First-principles data

compound	symmetry	system	expt.	theory	remark	result
rhombohedral BaTiO3	R3m	neutral Ba vacancy, 35-atom cell	BaTiO3 (P4mm): band gap = 3.2 eV (undoped)	AM05	-	calculated largest gap near EF 2.485 eV; calculated ε(lowest unoccupied) − ε(highest occupied) 0.000 eV
SnTiPb2O6	I4mm, #107	substitutional F on the O site (next to 1 Sn), 8.33% F	-	HSE	-	calculated largest gap near EF 1.523 eV; calculated ε(lowest unoccupied) − ε(highest occupied) 1.167 eV; total spin moment per cell 1 μ_B; largest on-site spin moment 0.336 μ_B
ordered Mg0.25Cd0.5Zn0.25Te	I-4, #82	-	-	HSE	-	calculated largest gap near EF 2.089 eV; calculated ε(lowest unoccupied) − ε(highest occupied) 2.089 eV
aluminum(III) oxide	R-3, #148	-	Al2O3 (R-3c): band gap = 9.0 eV	r²SCAN	-	calculated largest gap near EF 6.800 eV; calculated ε(lowest unoccupied) − ε(highest occupied) 6.800 eV
Y2CsCAs	P4mm, #99	under +1% of biaxial strain in the (001) plane (on the ordered crystal's own axes)	-	r²SCAN	-	calculated largest gap near EF 0.615 eV; calculated ε(lowest unoccupied) − ε(highest occupied) 0.615 eV
Al2InP3	P3m1, #156	-	-	B3LYP	-	calculated largest gap near EF 2.609 eV; calculated ε(lowest unoccupied) − ε(highest occupied) 2.609 eV
ordered ZnSe0.8Te0.2	I-4m2, #119	-	-	HSEsol	-	calculated largest gap near EF 2.038 eV; calculated ε(lowest unoccupied) − ε(highest occupied) 2.038 eV
ordered Mg0.5Zn0.5WO4	P2, #3	substitutional vanadium on the W site (site 1 of 2), 1 in 8	-	r²SCAN	-	calculated largest gap near EF 2.945 eV; calculated ε(lowest unoccupied) − ε(highest occupied) 0.000 eV
Al4Ga3P5As2	R3m	Pb substituting for Al (site 4 of 4), 25% Pb	-	GGA-PBEsol	-	calculated largest gap near EF 0.271 eV; calculated ε(lowest unoccupied) − ε(highest occupied) 0.000 eV
In2AlGaO6	P-6m2	neutral O vacancy (next to 3 Ga), 30-atom cell	-	GGA-PBEsol	-	calculated largest gap near EF 1.550 eV; calculated ε(lowest unoccupied) − ε(highest occupied) 1.550 eV
ordered In0.6Al0.4P0.4As0.6	Cm, #8	-	-	LDA (VWN)	-	calculated largest gap near EF 0.640 eV; calculated ε(lowest unoccupied) − ε(highest occupied) 0.640 eV
Al2SeS	P-6m2	Pb substituting for Al (next to 1 Al and 3 S), 1 in 16	-	HSE	doubtful	calculated largest gap near EF 1.298 eV; total spin moment per cell 0.500 μ_B; largest on-site spin moment 0.022 μ_B
ordered Cs0.5Li1.5S	P-3m1, #164	-	-	HSE	-	calculated largest gap near EF 3.578 eV; calculated ε(lowest unoccupied) − ε(highest occupied) 3.578 eV
ordered In0.5Al0.5Se0.5Te0.5	P3m1, #156	substitutional Cd on the In site (next to 1 Al and 3 Te), 1 in 8	-	HSE	doubtful	calculated largest gap near EF 0.862 eV; total spin moment per cell 0.000 μ_B; largest on-site spin moment 0.000 μ_B
ordered Ge0.5Si2.5N4	Pm, #6	substitutional O on the N site (site 1 of 8), 12.5% O	-	PBE0@PBE	doubtful	calculated largest gap near EF 2.064 eV
Cd6S5Te	P3m1	Li substituting for Cd (site 4 of 6), 16.7% Li	-	PBE+D3(BJ)	-	calculated largest gap near EF 0.814 eV; calculated ε(lowest unoccupied) − ε(highest occupied) 0.000 eV
RbLaS2	R-3m	-	RbLaS2 (R-3m): band gap = 3.84 eV (doped, band edge in photoluminescence excitation)	vdW-DF-cx	-	calculated largest gap near EF 2.506 eV; calculated ε(lowest unoccupied) − ε(highest occupied) 2.506 eV
CdAl2Se4	I41/amd	Ag substituting for Cd, 1 in 4	CdAl2Se4 (I-4): optical gap = 2.95 eV (assuming a direct transition, at room temperature, by optical transmittance and reflectance, on a single crystal)	LDA	-	calculated largest gap near EF 1.285 eV; calculated ε(lowest unoccupied) − ε(highest occupied) 0.000 eV
rock-salt ZnO	Fm-3m	Mg substituting for Zn, 1 in 16	undoped ZnO (wurtzite, P63mc): band gap = 3.2 eV	HSE06@PBE	-	calculated largest gap near EF 2.577 eV; calculated ε(lowest unoccupied) − ε(highest occupied) 2.577 eV
Ge2SiN4	P21/m, #11	-	-	GGA-PBE	-	calculated largest gap near EF 2.672 eV; calculated ε(lowest unoccupied) − ε(highest occupied) 2.672 eV
ordered Ga0.5Al0.5N	P3m1, #156	substitutional C on the N site (site 5 of 8), 12.5% C	-	HSE	-	calculated largest gap near EF 1.311 eV; calculated ε(lowest unoccupied) − ε(highest occupied) 0.000 eV
ordered Sc0.5In0.25Al0.25N	P2/m, #10	-	-	r²SCAN	-	calculated largest gap near EF 1.797 eV; calculated ε(lowest unoccupied) − ε(highest occupied) 1.797 eV
bismuth tellurium chloride	P63mc, #186	substitutional S on the Cl site, 1 in 8	undoped BiTeCl (polar hexagonal layered, P63mc): band gap = 0.7 eV (optical spectroscopy)	PBE+D3(BJ)	doubtful: the moment doesn't fit the electron count, so bands are partly filled on this k-mesh	calculated largest gap near EF 1.065 eV; calculated ε(lowest unoccupied) − ε(highest occupied) 0.000 eV
GeSi3	P-4m2	neutral Ge-on-Si antisite (next to 4 Si), 32-atom cell	-	GGA-PBE	-	calculated largest gap near EF 0.504 eV; calculated ε(lowest unoccupied) − ε(highest occupied) 0.504 eV
caesium hexachlorogermanate	Fm-3m, #225	neutral Cs self-interstitial, 36-atom cell	-	GGA-PBEsol	-	calculated largest gap near EF 2.526 eV; calculated ε(lowest unoccupied) − ε(highest occupied) 0.000 eV
Si4Ge3Sn	P3m1	-	-	HSEsol	-	calculated largest gap near EF 0.475 eV; calculated ε(lowest unoccupied) − ε(highest occupied) 0.475 eV
Ga2Al4As3Sb3	Cm	-	-	SCAN	-	calculated largest gap near EF 0.569 eV; calculated ε(lowest unoccupied) − ε(highest occupied) 0.569 eV
LiCrSSe	R3m	neutral Li interstitial, 28-atom cell	-	WC	-	calculated largest gap near EF 0.803 eV; calculated ε(lowest unoccupied) − ε(highest occupied) 0.000 eV
ordered SrZr0.2Ti0.8O3	R-3m, #166	neutral vacant Ti site (site 2 of 2), 25-atom cell	SrZr0.2Ti0.8O3 (alloy, Pm-3m): band gap = 3.19 eV (nanostructure, UV-visible absorption onset)	GGA-PBEsol	-	calculated largest gap near EF 2.250 eV; calculated ε(lowest unoccupied) − ε(highest occupied) 0.000 eV
zinc-blende GaN	F-43m	-	band gap = 3.27 eV (zincblende, direct)	AM05	-	calculated largest gap near EF 1.835 eV; calculated ε(lowest unoccupied) − ε(highest occupied) 1.835 eV
BiSbSeTe2	-	Zn substituting for Sb in a sheet, 25% Zn	-	HSE	-	calculated largest gap near EF 1.104 eV; calculated ε(lowest unoccupied) − ε(highest occupied) 0.000 eV
VS2O8	R3, #146	neutral vacant O site (site 3 of 8), 33-atom cell	-	PBEsol+U	doubtful	calculated largest gap near EF 1.370 eV